{"formula": "Zn4SeS3", "sg": "P-43m", "case": "at 5 GPa", "xc": "Stillinger-Weber (force field)", "volume [Å3/atom]": 19.6}
{"formula": "indium(III) antimonide", "sg": "Immm", "xc": "PET-OMat-S (machine-learned potential)", "volume [Å3/atom]": 28.2, "experiment": "InSb (F-43m): volume 34.12 Å³/atom (diffraction)"}
{"formula": "RbAuSe", "sg": "Cmcm", "case": "+1.5% shear strain between [001] and [010]", "xc": "DFT-PBE", "remark": "without LO-TO splitting", "highest phonon wavenumber at q = 0 (without LO–TO splitting) [1/cm]": 222}
{"formula": "CdSSeZn", "sg": "P3m1", "xc": "DFT-PBE", "remark": "doubtful", "ε_s": 10.4}
{"formula": "Bi5Sb3", "sg": "R3m", "case": "-1.6% strain applied along the [11-20] axis", "xc": "DFT-r2SCAN", "mean lateral strain ε_lat [%]": 0.641}
{"formula": "GaInO3", "sg": "P63/mmc", "case": "+0.8% isotropic strain within the (0001) plane", "xc": "PET-MAD-S 1.6 (machine-learned potential)", "E_strained − E_unstrained [meV atom⁻¹]": 1.427, "average in-plane stress (σ_xx + σ_yy)/2 (tensile > 0) [GPa]": 2.443}
{"formula": "Ba2LaNbO6", "sg": "C2/m", "case": "-2.4% biaxial strain in the (001) plane", "xc": "HSE06@PBE", "calculated band gap [eV]": 4.92}
{"formula": "TiBiFe2O6", "sg": "R3", "xc": "CHGNet 0.3.0 (machine-learned potential)", "elastic modulus C44 [GPa]": 29.27, "Poisson's ratio (Voigt–Reuss–Hill average)": 0.360, "polycrystalline P-wave velocity [km/s]": 4.960, "v_t (polycrystal) [km/s]": 2.323, "elastic-constant Debye temperature T_D [K]": 338.7}
{"formula": "BBa3", "sg": "P63/mcm", "xc": "PBE+D3(BJ)", "volume [Å3/atom]": 46.5}
{"formula": "ScInN2", "sg": "R-3m", "case": "-2% biaxial strain in the (10-10) plane", "xc": "DFT-PBE", "E_strained − E_unstrained [meV atom⁻¹]": 12.47, "average in-plane stress (σ_xx + σ_yy)/2 (tensile > 0) [GPa]": -8.236}
{"formula": "CrN3Ta2", "sg": "P-62m", "case": "P = 3 GPa", "xc": "PET-OMat-S (machine-learned potential)", "volume [Å3/atom]": 10.7}
{"formula": "anti-NiAs-type niobium mononitride", "xc": "PET-OMAD-S (machine-learned potential)", "ΔE_f [eV/atom]": -1.18, "experiment": "NbN (hexagonal): formation enthalpy -56.8 kcal/mol, or -1.23 eV/atom"}